Compound & Symmetry & System & Functional & Result & lab value \\
\hline
MoGeSi(010) & P2$_1$/m & 6.8 Å thick & PET-OMat-S (machine-learned potential) & surface energy 1.84 J m-2 & - \\
Al$_3$NiPtRh & C2 & point defect Ag$_\text{Ni}$, on 1 of 4 sublattice sites & MACE-MPA-0 (machine-learned potential) & substitution energy 1.31 eV & - \\
ordered Sr$_{1.5}$Ca$_{2.5}$InBi & Fmm2 & - & GGA-PBE & volume per atom 36.9 A^3/atom & - \\
Pt3NiSi4 & P21/m & Cu substituting for Si (next to 1 Ni, 5 Pt and 2 Si), 6.25% Cu & r²SCAN & a-axis lattice constant 5.462 Å; b lattice parameter 3.496 Å; c-axis length 11.90 Å; mean distance between the dopant and its 8 nearest neighbours 2.586 Å; ΔV$_{atom}$/V$_{atom}$ -0.611 % & - \\
CuPt$_2$Co & Pmmm & neutral point defect V$_\text{Cu}$, 32-atom simulation cell, with respect to the elemental phases & MACE-MPA-0 (machine-learned potential) & energy of formation 1.22 eV & - \\
ordered Hf$_{0.5}$Zr$_{0.5}$Se$_2$ & C2/m & 2D slab, layer count 4 & PBE+D3(BJ) & cleavage energy 0.46 J m-2 & - \\
chalcopyrite copper aluminum disulfide & I$\bar{4}$2d & point defect Si$_\text{Al}$, on 1 of 8 sublattice sites & GGA-PBE & a-axis lattice constant 5.359 Å; c-axis length 10.59 Å; mean distance between the dopant and its 4 nearest neighbours 2.333 Å; ΔV$_{atom}$/V$_{atom}$ 0.534 % & - \\
Zn$_2$C(001) & P4$_2$/mnm & 6.6 Å thick & PET-MAD-S 1.6 (machine-learned potential) & surface energy 1.38 J m-2 & - \\
Cu2O & Pn-3m & - & MACE-MPA-0 (machine-learned potential) & modulus of rigidity (Hill average) 8.61 GPa; Hill Young's modulus E$_H$ 25.19 GPa; C$_{11}$ 130.9 GPa; C$_{12}$ 107.3 GPa; C$_{44}$ 6.95 GPa; ν$_{VRH}$ 0.464 & shear modulus 10.3 GPa (single crystal, ultrasonic), Young's modulus 30.12 GPa (cuprite), C11 121 GPa (cuprite, simple cubic, quoted earlier experiment), C12 105 GPa, C44 13.6 GPa (cuprite, 293 K), Poisson's ratio 0.453 (Cu2O type, 293 K, Hill average from single-crystal elastic constants, ultrasonic pulse) \\
rutile (titanium dioxide) & - & (100) face, 7.0 Å thick & optB86b-vdW & calculated lowest direct bandgap 2.033 eV & bulk TiO2 (rutile, P42/mnm): smallest direct gap 3.2 eV \\
Mo$_2$W(001) & Cmcm & 4.4 Å thick & GGA-PBEsol & surface energy 3.15 J m-2 & - \\
platinum digermanide(100) & Pnnm & 11.5 Å thick & GGA-PBEsol & surface energy 1.70 J m-2 & - \\